Calculated properties

Compound & Symmetry & System & Functional & Remark & ε_inf & experimental value \\
\hline
rutile (TiO2) & - & - & PBE+D3 & - & 7.83 & electronic permittivity 7.37 (rutile, weighted mean over directions) \\
BaMgF4 & No. 36 & - & GGA-PBE & - & 2.27 & - \\
orthorhombic LaGaO3 & Pnma & - & r²SCANh & - & 4.41 & - \\
cubic SrF2 & Fm-3m & on the r2SCAN+D4 structure & r²SCAN & - & 2.16 & electronic permittivity 2.07 (on a single crystal) \\
chalcopyrite AgGaS2 & No. 122 & - & RPBE & - & 6.94 & electronic permittivity 5.7 (chalcopyrite) \\
rock-salt SrSe & - & - & r²SCAN+rVV10 & - & 4.73 & electronic permittivity 4.8 (rock-salt) \\
cubic diamond (C) & - & structure relaxed at the r²SCAN level & GGA-PBEsol & on the structure from r²SCAN & 5.88 & electronic permittivity 5.7 \\
cubic Mg2Si & - & geometry optimized at the r²SCAN-D4 level & r²SCAN & - & 12.7 & electronic permittivity 13.3 \\